layered hexagonal aluminum nitride (#194), initially P63/mmc
functional: GGA-PBEsol
remark: doubtful
static permittivity: 19.2
measured: AlN (P63mc): static permittivity = 8.8 (298 K)

MgZnO2 (#7)
functional: GGA-PBEsol
static permittivity: 7.5

Ga2Al2PAs3 (P-4m2), +1% biaxial strain in the (001) plane
functional: GGA-PBEsol
remark: doubtful
static permittivity: 13.2

Cu3NbSe4 (copper niobium selenide) (#215), in the Cu3NbS4 lattice
functional: GGA-PBEsol
static permittivity: 9.3

body-centered tetragonal zinc oxide
functional: r2SCAN meta-GGA
remark: doubtful
static permittivity: 8.7
measured: ZnO (P63mc): static permittivity = 8.8 (298 K)

wurtzite cadmium sulfide (#186), -2.4% isotropic strain within the (0001) plane
functional: GGA-PBE
remark: doubtful
static permittivity: 9.7
measured: unstrained CdS (hexagonal, P63mc): static permittivity = 9.1 (298 K)

GaAlN2 (#26)
functional: GGA-PBEsol
static permittivity: 9.4

rhombohedral lanthanum aluminate (#167), under uniaxial strain of +2% in the [0001] direction
functional: GGA-PBEsol
static permittivity: 30.2
measured: unstrained LaAlO3 (perovskite, R-3c): static permittivity = 23 (ceramic, at microwave frequency)

half-Heusler HfPtGe (#216)
functional: GGA-PBE
remark: doubtful
static permittivity: 21.1

O3-sodium cobalt oxide (#166), under 15 GPa pressure
functional: GGA-PBE
remark: doubtful
static permittivity: 9.8

Ba2ZrTiO6 (#225)
functional: GGA-PBEsol
static permittivity: 106.0

SrSb2O6 (strontium metaantimonate) (#162), in the CaSb2O6 lattice
functional: GGA-PBEsol
static permittivity: 8.7

2H delafossite copper aluminum oxide, +2.4% isotropic strain within the (0001) plane
functional: r2SCAN meta-GGA
static permittivity: 9.1
measured: unstrained CuAlO2 (R-3m): static permittivity = 9.3 (single crystal, in the basal plane, infrared reflectance and fringe fit)

rutile HfO2 (P42/mnm), +1.2% biaxial strain in the (001) plane
functional: GGA-PBE
static permittivity: 30.4
measured: HfO2 (phase not stated): static permittivity = 25 (gate dielectric)

MgSiN2 (magnesium silicon nitride) (#156)
functional: GGA-PBE
static permittivity: 9.7
measured: MgSiN2 (Pna21): static permittivity = 10 (powder)

K5Cl4I (#166)
functional: GGA-PBEsol
static permittivity: 5.4

YSc4InN6 (Cm)
functional: GGA-PBEsol
remark: doubtful
static permittivity: 56.5

InGaAlP3 (#156)
functional: GGA-PBEsol
remark: doubtful
static permittivity: 12.5

InGa2AlO6 (#146), +2.4% biaxial strain parallel to (0001), zero out-of-plane strain
functional: GGA-PBEsol
static permittivity: 16.5

wurtzite AlAs (P63mc), +3% biaxial strain in the (0001) plane, other dimensions held
functional: GGA-PBE
remark: doubtful
static permittivity: 12.3
measured: unstrained AlAs (zincblende, F-43m): static permittivity = 10.1 (300 K)

rhombohedral aluminum carbide (#166), +3% isotropic strain within the (11-20) plane
functional: GGA-PBEsol
static permittivity: 19.5

γ-CuI (F-43m), at 8 GPa
functional: GGA-PBE
static permittivity: 7.2
measured: CuI (F-43m) at ambient pressure: static permittivity = 6.5 (experimental value quoted from Hanson et al.)

ScAlGa2N4 (#160), +1.6% isotropic strain within the (0001) plane
functional: GGA-PBE
static permittivity: 78.4

PbSb2O6-type CaSb2O6 (P-31m)
functional: GGA-PBE
static permittivity: 9.8